PBEsol predicts that wurtzite SiGe (P63mc) has a theoretical lowest direct bandgap of 0.388 eV.
GW (G₀W₀@LDA) gives cubic zirconium oxide (under 6 GPa) a theoretical lowest direct bandgap of 5.464 eV. As measured, ZrO2 (monoclinic, P21/c) at ambient pressure has a smallest direct gap of 5.3 eV (electron energy loss spectroscopy).
WC predicts that titanium(IV) oxide (Pnma, #62) has a theoretical lowest direct bandgap of 3.276 eV. As measured, TiO2 (anatase, I41/amd) has a smallest direct gap of 3.5 eV.
AM05 predicts that Zr3HfO8 (P-4m2, #115) (-1.5% equibiaxial strain in (001)) has a theoretical lowest direct bandgap of 4.086 eV.
HSE06@PBE gives ZnSr2TeO6 (C2/m, #12) (+1.5% equibiaxial strain in (001)) a theoretical lowest direct bandgap of 3.074 eV. As measured, unstrained ZnSr2TeO6 (C2/m) has a band gap of 4.14 eV (powder, 298 K, diffuse reflectance).
WC gives yttrium monoaluminate (R32, #155) a theoretical lowest direct bandgap of 4.130 eV.
r2SCAN gives Y3TaO7 (C2221) a theoretical lowest direct bandgap of 4.275 eV.
GW (G₀W₀@PBE) predicts that H2GeMoO6 (R-3, #148) (constrained to the H2SnMoO6 lattice) has a theoretical lowest direct bandgap of 2.368 eV.
PBE0 gives Ag2S (Cmcm) (+1.2% biaxial strain in the (100) plane) a theoretical lowest direct bandgap of 2.497 eV. Experimentally, unstrained Ag2S (low-temperature monoclinic, P21/c) has a band gap of 1.0 eV (298 K).
HSEsol predicts that NBT (P4mm, #99) (under 4 GPa) has a theoretical lowest direct bandgap of 3.983 eV. Experiment gives Bi0.5Na0.5TiO3 (rhombohedral perovskite, R3c) at ambient pressure a band gap of 3.3 eV.
HSE06@PBE predicts that GaAl3As4 (Cm) has a theoretical lowest direct bandgap of 2.138 eV. In the lab, Ga0.25Al0.75As (alloy, F-43m) shows a smallest direct gap of 2.42 eV (300 K, Schottky barrier photoresponse).
HSE06@PBE gives monoclinic tungstic oxide (P21/c, #14) a theoretical lowest direct bandgap of 2.952 eV. In experiments on it, the smallest direct gap is 3.5 eV (direct optical gap, photoelectrochemical).
r²SCAN+D3(BJ) predicts that WTiO5 (I4mm, #107) (constrained to the SnWO5 lattice) has a theoretical lowest direct bandgap of 1.030 eV.
r2SCAN gives AlScLa2O6 (R-3, #148) a theoretical lowest direct bandgap of 4.931 eV.
PBEsol gives lead zirconate titanate 50/50 (P4/mmm, #123) (under 2.5 GPa) a theoretical lowest direct bandgap of 1.602 eV.
HSE06 gives BaPbTi2O6 (Pmm2) a theoretical lowest direct bandgap of 3.486 eV.
PBE0@PBE gives an atomically thin sheet of CdBrI (biaxially strained in plane by -0.8%) a theoretical lowest direct bandgap of 4.307 eV.
r2SCAN gives Zn3CdSe2Te2 (Pm, #6) a theoretical lowest direct bandgap of 1.122 eV.
PBE0@PBE gives AlGaZnO4 (Imma, #74) a theoretical lowest direct bandgap of 5.854 eV.
PBEsol gives an atomically thin sheet of titanium nitride bromide a theoretical lowest direct bandgap of 0.542 eV.
HSE06 predicts that Ti3Sr2BaO9 (P4/mmm, #123) has a theoretical lowest direct bandgap of 3.518 eV.
HSE06@PBE gives W2Se3Te (P3m1, #156) (-3% strain along [11-20], no Poisson relaxation) a theoretical lowest direct bandgap of 1.845 eV.
PBE0@PBE gives InB2N3 (Cmc21, #36) (+0.75% equibiaxial strain in (100)) a theoretical lowest direct bandgap of 2.567 eV.
r2SCAN gives SiSn (P63mc) a theoretical lowest direct bandgap of 0.452 eV.
HSE06@PBE gives TaSbO5 (I4mm, #107) (under 9 GPa) a theoretical lowest direct bandgap of 3.880 eV.
GW (G₀W₀@PBE) gives GeSiO4 (Cmmm, #65) (constrained to the SnSiO4 lattice) a theoretical lowest direct bandgap of 2.635 eV.
PBE predicts that diamond (carbon) has a theoretical lowest direct bandgap of 5.624 eV. In experiments on C (Fd-3m), the smallest direct gap is 7.4 eV (diamond, 300 K).
SCAN gives an atomically thin sheet of MoWS4 a theoretical lowest direct bandgap of 1.974 eV.
HSE06 predicts that lanthanum lutetium oxide (P3m1, #156) (constrained to the LaScO3 lattice) has a theoretical lowest direct bandgap of 6.100 eV. When LaLuO3 (Pnma) is measured, the optical gap is 5.6 eV (at an unstated temperature, on a single crystal).
HSE06@PBE gives elemental selenium (P3121, #152) (applied [0001]–[11-20] shear of +3.6%) a theoretical lowest direct bandgap of 0.978 eV. Measurements on unstrained Se (P3221) find a smallest direct gap of 1.95 eV (at an unstated temperature).
PBEsol predicts that In2PAs (P-4m2, #115) (ε_[001] = +1%, uniaxial) (remark: doubtful: the gap is so narrow that the bands may be crossed or inverted) has a theoretical lowest direct bandgap of 0.053 eV.
vdW-DF-cx predicts that zirconium disulphide (P-3m1, #164) has a theoretical lowest direct bandgap of 1.354 eV.